Y2GaSbO7 (space group Imma) by DD-r2SCANH with spin-orbit coupling → computed bandgap energy 5.49 eV
Cs2Cu2TiTe4 (space group C222) by HSE06 → computed bandgap energy 1.56 eV
Rb2BrF3 (space group C2/m) by HSE06 → computed bandgap energy 5.05 eV
LiGeCl3 (space group R3c) by HSE06 → computed bandgap energy 3.11 eV
Hg2WO4 (mercury tungsten oxide) (space group C2/c, #15), start: r²SCAN by GW (G0W0@r2SCAN) → computed bandgap energy 3.29 eV
KGaCr2O8 (space group C2/m) by r²SCAN → computed bandgap energy 2.63 eV
Ba2HgCdTe4 (barium mercury cadmium telluride) (space group P2_1/m, #11) by HSE06 → computed bandgap energy 1.76 eV
Ba2ZrS4 (barium zirconium sulfide) (space group I4/mmm, #139) by HSE06 → computed bandgap energy 1.38 eV
RbBiCl2F2 (space group Cmcm, #63), start: r²SCAN by GW (G0W0@r2SCAN) → computed bandgap energy 6.33 eV
AsP7 (space group Cm, #8) by HSE06 → computed bandgap energy 0.11 eV
YZn4Al4P8 (space group P-3m1) by r²SCAN → computed bandgap energy 0.00 eV
LiThCuP2 (lithium thorium copper phosphide) (space group P3m1, #156) by HSE06 → computed bandgap energy 1.03 eV
CaGe2As2 (space group R-3m) by HSE06 → computed bandgap energy 0.00 eV
Rh2GaAs (rhodium gallium arsenide) (space group Pmc2_1, #26) by r²SCAN → computed bandgap energy 0.00 eV
PbSn3S4 (space group Cmc21) by r2SCAN+rVV10 → computed bandgap energy 1.09 eV
elpasolite K2NaAlH6 by HSE06 → computed bandgap energy 3.55 eV
Sn3O(PO4)F (space group P3, #143) by r²SCAN → computed bandgap energy 2.59 eV [measured: Sn3O(PO4)F (P21/c): band gap 3.62 eV (powder, 295 K, diffuse reflectance)]
Li2IrPd (space group P-6m2) by r²SCAN → computed bandgap energy 0.00 eV
K2MgZnP2 (potassium magnesium zinc phosphide) (space group Pmmn, #59) by HSE06 → computed bandgap energy 1.61 eV
Na2TiO3 (sodium titanium oxide) (space group C2/m, #12) by HSE06 → computed bandgap energy 4.69 eV
LiSrN (space group P42/mmc) by optB86b-vdW → computed bandgap energy 0.26 eV
HfH (hafnium hydride) (space group P-3m1, #164) by PBEsol → computed bandgap energy 0.00 eV
BaH2SeI2 (space group Pnma) by r²SCAN → computed bandgap energy 3.78 eV
GaSn7 (space group P-43m) by r²SCAN → computed bandgap energy 0.00 eV
KBrO3 (space group R3m, #160) by DD-r2SCANH with spin-orbit coupling → computed bandgap energy 7.04 eV
ZrBeP2 (zirconium beryllium phosphide) (space group P3m1, #156) by HSE06 → computed bandgap energy 0.00 eV
XeCl2 (space group Ibam, #72) by HSE06 → computed bandgap energy 3.98 eV
LiMgIn2 (space group F-43m) by PBEsol → computed bandgap energy 0.00 eV
Sc-Ni compound ScNi2 (space group Fd-3m, #227) by PBE → computed bandgap energy 0.00 eV
ThZrSe6 (thorium zirconium selenide) (space group Pm, #6) by HSE06+D3 → computed bandgap energy 1.38 eV
Cs6Ca5In4Cl20 (space group P1) by HSE06 → computed bandgap energy 4.37 eV
CsHfF5 (cesium hafnium fluoride) (space group P4/mmm, #123) by HSE06 → computed bandgap energy 8.71 eV